Calculated properties

- tetragonal RuPt (P4/mmm, No. 123): SCAN volume 13.9 A^3/atom
- monoclinic Si6GeCSn4 (Pm, No. 6), Al_Si defect (site 2 of 6), 8.33% Al doping: DFT-r2SCAN lattice parameter a 5.735 Å, b-axis length 3.834 Å, cell parameter along the c axis 12.27 Å, mean dopant-site bond length (CN = 4) 2.452 Å, change in cell volume per atom 0.942 %
- fluorite-type CoSi2(1 1 1) (Fm-3m, No. 225), 15.3 Å thick: DFT-r2SCAN work function Φ 5.23 eV; vs observed: CoSi2 (Fm-3m): work function = 4.4 eV
- monoclinic ordered Hf0.5Zr0.5O2 (P21/c, No. 14): DFT-PBEsol lattice parameter a 5.816 Å, b-axis length 4.841 Å, cell parameter along the c axis 5.815 Å, crystallographic density Dx 7.336 g cm⁻³, mean nearest-neighbour distance 2.088 Å, β (conventional cell) 112.7 degrees
- B2 RuAl (Pm-3m, No. 221), neutral Al_Ru defect, 32-atom supercell: DFT-r2SCAN mean outward relaxation of the nearest neighbours around the defect 0.109 Å, maximum change in position of a host atom 0.109 Å
- triclinic ScInGeSiO7 (P1, No. 1): LAK (remark: doubtful: it includes the strain energy of another functional's geometry) enthalpy of mixing ΔH_mix from the Cm end members In2GeSiO7 and Sc2GeSiO7 0.827 meV atom⁻¹
- EuGe2-type CaSi2(11-20), 9.7 Å thick: DFT-PBEsol mean density of states in a window of roughly ±0.2 eV centred on EF 0.261 states/eV per atom
- 1T-PtTe2, neutral Te_i defect, 27-atom host supercell, Pt-rich regime: DFT-PBEsol (remark: doubtful: it includes the strain energy of another functional's geometry) defect formation energy 3.33 eV
- Y2Sc2AlPN4 (Imm2): DFT-PBEsol volume 14.2 A^3/atom
- LiCaN (Pnma): DFT-r2SCAN ΔEf -0.81 eV/atom; vs observed: formation enthalpy = -217 kJ/mol, or -0.749 eV/atom (powder, high-temperature oxide melt drop solution calorimetry)
- rhombohedral ordered In0.5Ga0.5P0.5As0.5(11-20) (R3m, No. 160), 8.1 Å thick: WC ionization potential (IP) 5.03 eV
- monoclinic ordered Cd0.125Hg0.25Zn0.625S (Pm, No. 6): Stillinger-Weber (force field) bulk modulus B 85 GPa
- triclinic HfTaW2O8 (P-1, No. 2): DFT-PBE (remark: doubtful: it includes the strain energy of another functional's geometry) enthalpy of mixing ΔH_mix from the C2/m end members HfW3O8 and HfTa3O8 1.872 meV atom⁻¹
- monoclinic WGeSi (C2/m, No. 12), As_Ge defect, 1 of 12 replaced: DFT-r2SCAN lattice parameter a 8.632 Å, b-axis length 3.266 Å, cell parameter along the c axis 6.560 Å, mean dopant-site bond length (CN = 10) 2.700 Å, change in cell volume per atom 0.170 %
- tetragonal ordered Mg0.5Zn0.5O (P4/mmm, No. 123), biaxially strained by -1.5% in the (001) plane: DFT-PBEsol lattice parameter a 2.959 Å, cell parameter along the c axis 4.296 Å
- cubic PdTe2 (Pa-3, No. 205), neutral Pd_Te defect, 24-atom host supercell, Te-rich regime: DFT-PBE (remark: doubtful) defect formation energy 2.22 eV